Formula	Space group	Method	Theoretical band-gap energy [eV]	expt.
Cu₂Ga₂SeTe₃	C2, no. 5	HSE06+D3	1.51	-
K4Zr5O12	P-3m1	DFT-HSE06	4.64	-
AsHfTe	Immm, no. 71	r2SCAN+D4	0.00	-
chalcopyrite AgInSe₂	-	an optimally tuned hybrid with spin-orbit coupling	1.14	band gap 1.24 eV (chalcopyrite, direct)
c-N₄Zr₃	I4̄3d, no. 220	DFT-HSE06	1.56	band gap 1.6 eV (cubic Th3P4 type, direct; spectroscopy combined with theory, soft X-ray spectroscopy)
bridgmanite (MgO₃Si)	-	r2SCAN+U	6.88	MgO3Si (enstatite, Pbca): band gap 8.8 eV (300 K, normal-incidence specular reflectance)
Li2MgGeO4	Pc	DD-r2SCANH with spin-orbit coupling	7.99	Li2MgGeO4 (orthorhombic Pmn2_1, Pmn21): band gap 5.47 eV (powder, 300 K, diffuse reflectance spectroscopy)
LaPt2Si2	P4/nmm	DFT-r2SCAN	0.00	band gap 0 eV (CaBe2Ge2 type, a metal, no gap)